DFT results

## ZrHfAl4C5 (R3m), neutral hafnium-on-aluminum antisite (HfAl) (site 2 of 4), 33-atom cell, from the pure elements
PBEsol results
defect formation enthalpy ΔH_f: -0.46 eV

## PbF4 (I4/mmm), two-dimensional crystal, 2 layers
HSE06@PBE results
calculated lowest direct band-gap energy E_dir: 4.705 eV

## CoNiAl2 (P21), (001) surface, 9.1 Å film
PBEsol results
average nearest-neighbour interatomic distance: 2.361 Å
film thickness t from the outermost nuclear positions: 8.322 Å
minimum distance between any two atoms: 2.327 Å

## PtIr7 (Cmmm), gallium atom occupying a platinum lattice site (GaPt), 1 in 4
SevenNet-l3i5 (machine-learned potential) results
substitution energy E_sub: -0.99 eV

## ordered In0.5Ga0.5AlO3 (Cm)
PBE results
theoretical density: 4.969 g/cm3
average nearest-neighbour interatomic distance: 1.866 Å
cell parameter a: 12.51 Å
lattice parameter b: 3.103 Å
lattice parameter c: 5.904 Å
conventional-cell β: 102.8 °

## CdSnSb2 (R3m), (11-20) surface, 6.9 Å film
PBEsol results
work function Φ: 4.80 eV

## W4S3Se4Te (Cm)
r²SCAN+rVV10 results
remark: doubtful: it includes the strain energy of another functional's geometry
ΔH_f: -0.65 eV per atom

## PtSnZr2S8 (C2/m), two-dimensional crystal, 2 layers
LDA (VWN) results
calculated energy band gap: 1.01 eV

## YBr (P-3m1), two-dimensional crystal, 2 layers
r²SCAN+SOC results
work function Φ: 4.51 eV

## Bi2SSeTe, two-dimensional crystal
PBEsol results
electron band mass: 0.10 m₀

## Heusler Co2FeSi
PBE results
net spin moment: 1.33 Bohr magnetons per atom
measured: saturation moment per atom = 1.482 μB (powder, 4.2 K, SQUID magnetometry)

## Cu2AgPd (P4/mmm), neutral copper-site vacancy (VCu), 32-atom cell, from the pure elements
PET-OMat-S (machine-learned potential) results
defect formation enthalpy ΔH_f: 0.85 eV

## magnesite (MgCO3) (R-3c), boron atom occupying a carbon lattice site (BC), 12.5% B
MS2 results
total magnetization of the cell: 1 μB
largest atomic spin magnetic moment: 0.248 μB

## ordered SnSi0.5Ge1.5N4 (Pm)
PBEsol results
Voigt–Reuss–Hill shear modulus: 59.13 GPa
Hill Young's modulus E_H: 152.8 GPa
maximum zone-centre phonon frequency ω_max of the modelled cell: 913.2 cm-1
mixing enthalpy with respect to Pm SnGe2N4 and Pm SnSi2N4: 11.07 meV atom⁻¹
ν_VRH: 0.292
calculated Vickers hardness (empirical relation): 8.929 GPa

## rock-salt TiN(110) surface (Fm-3m), 7.4 Å film
PBE results
work function Φ: 3.08 eV
measured: TiN (Fm-3m): work function = 3.75 eV

## ZnCuSrGe2(100) surface (I-4m2), 6.3 Å film
LDA results
work function Φ: 4.08 eV

## ZnHg2Te3, (010)-oriented film, about 13 Å thick ({110} on the underlying cubic axes), with S for the outermost Te
PBEsol results
EA: 4.78 eV

## MoTaS2Te2 (P3m1)
r²SCAN+rVV10 results
remark: doubtful
density of states N(E) averaged over approximately E_F ± 0.4 eV: 0.419 states/eV per atom

## Ge3Si5 (P3m1), neutral Ge interstitial, 32-atom cell
GFN1-xTB (tight binding) results
calculated energy of the lowest unoccupied state relative to the highest occupied state: 0.000 eV

## Au2S3(010) surface (Fdd2), 10.6 Å film
HSE06 results
remark: doubtful: the step to a band edge, which was taken from another method's bands, may not hold here
calculated lowest direct band-gap energy E_dir: 1.057 eV

## reidite (ZrSiO4) (I4_1/a)
PET-MAD-S 1.6 (machine-learned potential) results
mean atomic volume: 9.8 Å^3/atom
measured: volume = 10.09 Å³/atom (diffraction)

## AgBiAsCl (R3m), sheet, 1 layer
PBE+D3(BJ) results
remark: doubtful
EA: 3.58 eV

## ordered W0.25Mo0.75S0.75Se1.25 (P3m1), neutral tungsten interstitial (W_i), 36-atom cell, from the pure elements
SevenNet-0+D3(BJ) (machine-learned potential) results
remark: doubtful: the cells may differ in a second way, such as a distortion that only some of them made, so their differences needn't come from the stated change
defect formation enthalpy ΔH_f: 3.03 eV

## α-PbO2-type GeO2 (Pbcn), (001) surface, 9.6 Å film
PBE results
remark: doubtful: it includes the strain energy of another functional's geometry
specific surface energy: 1.11 J/m²

## GaPt, (110)-oriented film, about 10 Å thick, with Ge for the outermost Ga
LDA results
work function Φ: 5.05 eV

## Sc2Te3 (R-3m), two-dimensional crystal, 2 layers
PBE+D3(BJ) results
average nearest-neighbour interatomic distance: 2.861 Å
thickness excluding van der Waals radii: 16.86 Å
avg. interlayer spacing: 9.961 Å

## ordered Ta0.5Nb0.5P(010) surface (Imm2), 10.0 Å film
PBEsol results
average nearest-neighbour interatomic distance: 2.461 Å
film thickness t from the outermost nuclear positions: 8.409 Å
minimum distance between any two atoms: 2.376 Å

## MoSeTe (P6_3mc), two-dimensional crystal, 2 layers
HSEsol results
calculated lowest direct band-gap energy E_dir: 1.190 eV

## TiWGe2Si2 (F222), (110) surface, 6.2 Å film
PBEsol results
average nearest-neighbour interatomic distance: 2.499 Å
film thickness t from the outermost nuclear positions: 5.707 Å
minimum distance between any two atoms: 2.447 Å

## PbTaScGe3 (C2)
PBE results
remark: doubtful: the cell and its end members may not have kept one structure
mixing enthalpy with respect to F222 ScTaGe4 and F222 ScTaPb4: 98.16 meV atom⁻¹

## ordered Hf0.5Zr0.5GeO4 (I-4), neutral zirconium-on-germanium antisite (ZrGe) (site 2 of 2), 24-atom cell, from the pure elements
revTPSS results
remark: doubtful: it includes the strain energy of another functional's geometry
defect formation enthalpy ΔH_f: -4.86 eV

## ordered Sn0.5Ge0.5BrI (P2/m), antimony atom occupying a tin lattice site (SbSn), 1 in 4
LDA results
remark: doubtful: it includes the strain energy of another functional's geometry
substitution energy E_sub: 1.67 eV